Compound & Symmetry & System & measured & Method & Remark & Result \\
\hline
InAlN2 & P-4m2 & at 3 GPa & - & PET-MAD-S 1.6 (machine-learned potential) & doubtful & directionally averaged lattice thermal conductivity κL at 300 K 122.5 W/m·K; lattice thermal conductivity perpendicular to the c axis at 300 K 138.9 W/m·K; lattice thermal conductivity parallel to c (300 K) 89.79 W/m·K; directionally averaged lattice thermal conductivity at 300 K without isotope scattering 124.2 W/m·K \\
scheelite-type YVO₄ & - & - & YVO4 (I41/amd): thermal conductivity 9.5 W/(m K) (single crystal, along c, undoped, approximate literature average), thermal conductivity 8.9 W/(m K) (in the basal plane, 295 K, quasi-one-dimensional flash method) & PET-OMAD-S (machine-learned potential) & - & directionally averaged lattice thermal conductivity κL at 300 K 6.560 W/m·K; lattice thermal conductivity perpendicular to the c axis at 300 K 7.183 W/m·K; lattice thermal conductivity parallel to c (300 K) 5.315 W/m·K; directionally averaged lattice thermal conductivity at 300 K without isotope scattering 6.564 W/m·K \\
inverse spinel MgIn₂O₄ & Imma & - & - & PET-OMAD-S+D3(BJ) (machine-learned potential) & - & directionally averaged lattice thermal conductivity κL at 300 K 16.47 W/m·K; directionally averaged lattice thermal conductivity at 300 K without isotope scattering 16.58 W/m·K \\
CsNaTe & P6̄m2 & - & - & r2SCAN meta-GGA & - & directionally averaged lattice thermal conductivity κL at 300 K 0.800 W/m·K; lattice thermal conductivity perpendicular to the c axis at 300 K 0.849 W/m·K; lattice thermal conductivity parallel to c (300 K) 0.703 W/m·K; directionally averaged lattice thermal conductivity at 300 K without isotope scattering 0.803 W/m·K \\
MgLa2SiO6 & R-3 & - & - & DFT (PBEsol) & doubtful: two programs disagree under PBEsol & directionally averaged lattice thermal conductivity κL at 300 K 4.036 W/m·K; lattice thermal conductivity perpendicular to the c axis at 300 K 3.700 W/m·K; lattice thermal conductivity parallel to c (300 K) 4.707 W/m·K; directionally averaged lattice thermal conductivity at 300 K without isotope scattering 4.063 W/m·K \\
zinc-blende InSb & F-43m & +1% biaxial strain in the (001) plane & InSb (F-43m): thermal conductivity 18 W/(m K) (1e+17 carriers per cm³, 273 K, n-type); unstrained InSb (F-43m): thermal conductivity 0.18 W/(cm K) (300 K), thermal conductivity 0.166 W/(cm K) (300 K, lattice part) & r2SCAN meta-GGA & - & directionally averaged lattice thermal conductivity κL at 300 K 15.47 W/m·K; lattice thermal conductivity perpendicular to the c axis at 300 K 15.62 W/m·K; lattice thermal conductivity parallel to c (300 K) 15.18 W/m·K; directionally averaged lattice thermal conductivity at 300 K without isotope scattering 15.57 W/m·K \\
InAl3P3As & Amm2 & at 0.5 GPa & - & PET-OMat-S (machine-learned potential) & - & directionally averaged lattice thermal conductivity κL at 300 K 23.57 W/m·K; directionally averaged lattice thermal conductivity at 300 K without isotope scattering 23.61 W/m·K \\
KNaCaSn & F4̄3m & - & - & r2SCAN meta-GGA & - & directionally averaged lattice thermal conductivity κL at 300 K 1.445 W/m·K; directionally averaged lattice thermal conductivity at 300 K without isotope scattering 1.453 W/m·K \\